Simulation summary

arsenic trifluoride (AsF₃) (space group Pna2₁) by r²SCAN+D4 → volume 15.5 Å³/atom
Sr₂GeTcO₆ (space group P4/mmm) by DFT (r2SCAN) → volume 11.8 Å³/atom
Sr2CoO3Cl (space group P2/c) by r²SCAN+U → volume 15.7 Å³/atom [experiment: Sr2CoO3Cl (P4/nmm): volume = 15.57 Å³/atom (diffraction)]
CdTiO3 (space group Pmc21) by DFT (r2SCAN) → volume 11.0 Å³/atom [experiment: CdTiO3 (Pna21): volume = 11.03 Å³/atom (diffraction)]
MnNiSb (space group R-3m) by DFT (r2SCAN) → volume 17.1 Å³/atom [experiment: MnNiSb (F-43m): volume = 17.23 Å³/atom (diffraction)]
NaLiMg₃Sn₂ (space group C2/m) by DFT (r2SCAN) → volume 23.6 Å³/atom
Ra₂GdWO₆ (space group P6₃/mmc) by r²SCAN+U → volume 16.3 Å³/atom
Cu₂VPN₄ (space group I-4) by r²SCAN+rVV10 → volume 10.2 Å³/atom
TiRe₂O₆ (space group C2/m) by DFT (r2SCAN) → volume 10.4 Å³/atom
Fe₇O₉F₃ (space group P1) by r²SCAN+U → volume 10.8 Å³/atom
double perovskite Ba2MnMoO6 (space group Fm-3m) by hybrid DFT (HSE06) → volume 13.7 Å³/atom [experiment: volume = 13.62 Å³/atom (diffraction)]
lithium boron nitride (Li₃BN₂) (space group I4/mmm) by r²SCAN+rVV10 → volume 9.6 Å³/atom [experiment: Li3BN2 (P42/mnm): volume = 9.45 Å³/atom (diffraction)]